Calculated properties

compound; space group; system; theory; remark; result; measured
LiMnN; F4̄3m, #216; -; DFT-r2SCAN; -; calculated direct band gap 1.42 eV; -
DyHO₂; P4̄2₁m, #113; -; DFT-HSE06; 4f levels left out; calculated direct band gap 6.78 eV; -
barium metaphosphate; C2, #5; -; DFT-HSE06; -; calculated direct band gap 7.22 eV; -
Mo₂Rb₅S₁₀Sc₃; C2/m, #12; -; DFT-HSE06; -; calculated direct band gap 2.40 eV; -
Sr2MgOsO6; I4/m; -; DFT-HSE06; -; "calculated direct band gap 0.91 eV; density 6.61 g/cc"; -
Au₂Cs₄O; Pmma, #51; -; DFT-HSE06; -; calculated direct band gap 1.66 eV; -
AgAsS2; R-3m; -; DFT-PBE; -; calculated direct band gap 1.05 eV; AgAsS2 (phase not stated): smallest direct gap 2.14 eV (293 K, photoconductivity spectral maximum)
Ba₁₄Er₅NbO₂₄; R3̄, #148; -; DFT-HSE06; 4f levels left out; calculated direct band gap 4.52 eV; -
hawleyite (cadmium monosulfide); -; NM calculation; r2SCAN+rVV10; -; calculated direct band gap 1.52 eV; CdS (zincblende, F-43m): band gap 2.4 eV (300 K, direct)
beta-GaSe; P63/mmc; -; HSE06+D3; -; "calculated direct band gap 1.82 eV; density 5.21 g/cc; energy relative to competing phases -88 meV/atom"; smallest direct gap 1.97 eV (powder, diffuse reflectance), density 5.03 g/cm³ (hexagonal)
FeV2SbO8; Immm; -; r2SCAN+U; -; calculated direct band gap 1.32 eV; -
CrI₆K₂Li; P3̄m1, #164; -; r2SCAN+rVV10; -; calculated direct band gap 1.43 eV; -
thiospinel Co₂S₄Zn; -; -; DFT-r2SCAN; -; calculated direct band gap 1.20 eV; -
ellisite (AsS₃Tl₃); R3m, #160; -; DFT-PBE; -; calculated direct band gap 1.35 eV; -
CsI₂In; Amm2, #38; -; DFT-HSE06; -; calculated direct band gap 3.46 eV; -
CaLu2HfO6; P21; -; r2SCANh; -; "calculated direct band gap 6.42 eV; calculated SOC-corrected band gap 6.36 eV; density 8.60 g/cc; energy relative to competing phases 51 meV/atom"; -
BaCuP₃Si₂; P2₁/m, #11; -; DFT-HSE06; -; calculated direct band gap 1.81 eV; -
tungsten(IV) sulfide; P31m, #157; -; DFT-PBE; -; calculated direct band gap 0.87 eV; WS2 (P63/mmc): smallest direct gap 1.97 eV (roughly, as the A exciton's energy, at an unstated temperature, by spectroscopic ellipsometry, on exfoliated multilayer flakes)
BaBiIO₂; Cmcm, #63; -; r2SCANh; -; "calculated direct band gap 4.26 eV; density 6.60 g/cc"; -
CeCl₆Tl₂; Fm3̄m, #225; -; DFT-HSE06; -; calculated direct band gap 3.26 eV; -
Ge₂La₂O₁₁Ti₂; Cm, #8; -; DFT-HSE06; -; calculated direct band gap 4.41 eV; -
barium chlorofluoride; P2₁3, #198; -; r2SCAN0; -; "calculated direct band gap 8.31 eV; density 3.90 g/cc; energy relative to competing phases 100 meV/atom"; BaClF (phase not stated): density 4.51 g/cm³ (291 K, tetragonal)
Ca2(CN2)Te; P2/m; -; DFT-HSE06; -; calculated direct band gap 2.04 eV; -
CaTm2Se4; P2/m; -; DFT-HSE06; 4f levels left out; calculated direct band gap 1.89 eV; -